formula  symmetry  system  functional  remark  result  observed
InGaB2P4  P1  -  MACE-MPA-0 (machine-learned potential)  -  V/N 16.8 Å^3/atom  -
CrHf5N6  C2/m, No. 12  -  optB86b-vdW  not the ground state  theoretical energy band gap 0.00 eV  -
S5Se3Sn2Ti2  P3m1, No. 156  -  PET-OMat-S+D3(BJ) (machine-learned potential)  without LO-TO splitting  ω_max(Γ) 364 cm-1  -
Br5ClCsInPb  P1, No. 1  -  PBEsol  doubtful  V/N 40.3 Å^3/atom  -
GeO8SiSr4  Cmmm, No. 65  -  PBEsol  -  formation enthalpy -2.77 eV/atom  -
BaMn2PSb  I4mm  spins ferromagnetic  PBEsol+SOC  -  magnetic moment per atom 0.68 μB per atom  -
ZnGaAsS  R3m  +1.6% biaxial strain in the (0001) plane  PET-MAD-S 1.6 (machine-learned potential)  -  ΔE vs. the undeformed cell 4.799 meV atom⁻¹; mean in-plane stress σ∥ (positive = tensile) 2.215 GPa  -
PbSn2MgS4  P2/m  -  HSE06  doubtful: it includes the strain energy of another functional's geometry  formation enthalpy -0.62 eV/atom  -
Ca5Li3Pt3Sr  Cm, No. 8  at a pressure of 2 GPa  r2SCAN  -  V/N 26.4 Å^3/atom  -
Au2HgS2SnTe2  Fmm2, No. 42  -  LDA  doubtful: it includes the strain energy of another functional's geometry  formation enthalpy -0.09 eV/atom  -
Pd4RhSc5  P4/mmm, No. 123  -  PBEsol  -  DOS within ~0.2 eV of EF 0.632 states/eV per atom  -
F2O6P2Ti  P-3, No. 147  at a pressure of 0.5 GPa  CAM-B3LYP  -  theoretical energy band gap 7.83 eV  -
CaGaPbPt2  P4/nmm, No. 129  -  PBEsol  -  B0 96 GPa  -
CsHSi  P2_1/m, No. 11  -  r2SCAN  -  formation enthalpy -0.15 eV/atom  -
HfO6PbZn2  R3, No. 146  -  PBEsol  -  V/N 11.8 Å^3/atom  -
MnTe4Zr  P-3m1, No. 164  lattice parameters set to TiMnTe4 values  HSE06  -  magnetic moment per atom 0.51 μB per atom  -
BaAl2Hf2O8  P-3  -  PBEsol  doubtful: two programs disagree under PBEsol  formation enthalpy -3.20 eV/atom  -
GaNTi2  P6_3/mmc, No. 194  +0.75% uniaxial deformation along [0001]  r²SCAN+D3(BJ)  -  DOS within ~0.2 eV of EF 0.389 states/eV per atom; ΔE vs. the undeformed cell 0.566 meV atom⁻¹; uniaxial normal stress (compression negative) 1.937 GPa  -
KAg3ZrSe2S2  Cmm2  +1% biaxial strain in the (001) plane  PBEsol  -  conduction-band effective mass 0.27 mₑ  -
hexagonal diamond silicon  -  -  sX-LDA  -  theoretical energy band gap 0.65 eV  band gap = 1.2 eV (4-layer polytype, optical transmission)
CoCu2  P-3m1, No. 164  -  WC  -  magnetic moment per atom 0.51 μB per atom  -
silver thiogallate  P-4m2, No. 115  -  r2SCAN  -  V/N 21.4 Å^3/atom  AgGaS2 (I-42d): volume = 21.30 Å³/atom (diffraction)
BiSbSn2Te5  P1, No. 1  ordering with P1 symmetry, 33% of pairs unlike  PET-OMat-S (machine-learned potential)  -  formation enthalpy -0.20 eV/atom  -
MoNb2Se8W  Pm, No. 6  -2% (001) biaxial strain  r²SCAN+D3(BJ)  doubtful: the cells may differ in a second way, such as a distortion that only some of them made, so their differences needn't come from the stated change  DOS within ~0.4 eV of EF 0.401 states/eV per atom  -